Simulation summary

| Crystal | Symmetry | measured | Theory | Remark | Magnetic moment [μB/atom] |
|---|---|---|---|---|---|
| In<sub>2</sub>Ag<sub>3</sub>O<sub>4</sub> | P-3m1, no. 164 | - | r2SCAN | - | 0.00 |
| NH4In8(PH4)I10 | Pm | - | r2SCAN+rVV10 | - | 0.00 |
| boron suboxide | R-3m, no. 166 | - | r2SCAN | - | 0.00 |
| Sc<sub>2</sub>NF<sub>3</sub> | R-3m, no. 166 | - | r2SCAN | - | 0.00 |
| ZnIr<sub>5</sub>NiLi<sub>3</sub> | P1, no. 1 | - | r2SCAN | the magnetic order is undecided | 0.06 |
| Be<sub>4</sub>SiAs<sub>2</sub>Se<sub>3</sub> | I-4m2, no. 119 | - | r2SCAN | - | 0.00 |
| AgSbSe | Pnma, no. 62 | - | r2SCAN+rVV10 | - | 0.00 |
| Mo<sub>2</sub>NbHf<sub>2</sub>ScC<sub>6</sub> | R-3m, no. 166 | - | r2SCAN | - | 0.00 |
| Ga<sub>2</sub>CoMn | P2<sub>1</sub>/c, no. 14 | Ga2CoMn (Fm-3m): saturation moment per atom = 0.335 μB (5 K, magnetometry) | r2SCAN | - | 0.00 |
| CuSrF<sub>4</sub> | I4/mcm, no. 140 | - | r2SCAN+U | - | 0.00 |
| Ta2ZnAl5 | P4/mmm | - | r2SCAN | - | 0.00 |
| Ba<sub>2</sub>Sc<sub>2</sub>O<sub>7</sub>C | P-3m1, no. 164 | - | r2SCAN | - | 0.00 |
| aluminogermanate sodalite Al<sub>3</sub>Na<sub>4</sub>Ge<sub>3</sub>O<sub>12</sub>I | - | - | r2SCAN | - | 0.00 |
| PtPbS<sub>3</sub> | Pnma, no. 62 | - | r2SCAN+rVV10 | - | 0.00 |
| WAl<sub>2</sub>N<sub>4</sub> | I-42d, no. 122 | - | r2SCAN | - | 0.00 |
| Re2IrAl2 | I4/mmm | - | PBEsol | - | 0.00 |
| In<sub>6</sub>Hg<sub>3</sub>P<sub>7</sub>Se<sub>2</sub> | Imm2, no. 44 | - | r2SCAN+rVV10 | - | 0.00 |
| SrBeI4 | Pnna | - | r2SCAN+rVV10 | - | 0.00 |
| Pd<sub>5</sub>BaSb<sub>4</sub> | P4/n, no. 85 | - | r2SCAN | - | 0.00 |
| Al<sub>2</sub>ZnMgSb<sub>2</sub>Te<sub>2</sub> | P2<sub>1</sub>, no. 4 | - | r2SCAN | - | 0.00 |
| In<sub>3</sub>Te<sub>2</sub>Se<sub>2</sub> | C2/m, no. 12 | - | r2SCAN+rVV10 | - | 0.00 |
| sodium arsenide | Fm-3m, no. 225 | - | r2SCANh | - | 0.00 |
| RuPaSiP<sub>7</sub> | P-3, no. 147 | - | r2SCAN | - | 0.00 |
| Sn5Se4S | R3m | - | r2SCAN+rVV10 | - | 0.00 |
| Ca3YTe4 | Cmmm | - | r2SCAN+rVV10 | - | 0.00 |
| GaInZnGeN<sub>4</sub> | I-4, no. 82 | - | HSE06 | - | 0.00 |
| Bi<sub>2</sub>ZnCa | I4/mmm, no. 139 | - | r2SCAN+rVV10 | - | 0.00 |
| GaCu<sub>2</sub>BS<sub>4</sub> | I-4, no. 82 | - | r2SCAN | - | 0.00 |
| Rb10Ag3O4 | R-3m | - | r2SCAN+rVV10 | - | 0.00 |
| BeCoAlO4 | P4122 | - | r2SCAN+U | - | 0.00 |
| B<sub>17</sub>O<sub>21</sub>N<sub>3</sub> | C2, no. 5 | - | HSE06 | - | 0.00 |
| ordered GeSe<sub>0.5</sub>S<sub>0.5</sub> | Pmn2<sub>1</sub>, no. 31 | - | r2SCAN+rVV10 | - | 0.00 |